| crystal | space group | system | method | computed E_gap [eV] | measured |
|---|---|---|---|---|---|
| vanadium pentoxide | No. 2 | +3% (100) biaxial strain | r²SCAN+rVV10 | 1.71 | unstrained V2O5 (orthorhombic Pmmn): optical gap = 2.11 eV (powder, 300 K, UV-vis diffuse reflectance) |
| Al2InGaO6 | No. 187 | - | PBEsol | 1.99 | - |
| WMo3Se8 | No. 25 | uniaxial strain ε = +1.5% along [100] | HSE06@PBE | 1.28 | - |
| Fe2SeTe | No. 187 | uniaxial strain ε = -3% along [1-100] | PBEsol | 0.00 | - |
| Pb2HfSnO6 | No. 99 | - | PBE | 2.42 | - |
| In2GaAl3As6 | No. 8 | +2% (010) biaxial strain | HSE06@PBE | 0.79 | - |
| Na3AuCl4 | No. 139 | - | PBE | 0.27 | - |
| Sn2GeSi3N8 | No. 6 | +3.6% (001) biaxial strain | HSE06@PBE | 2.96 | - |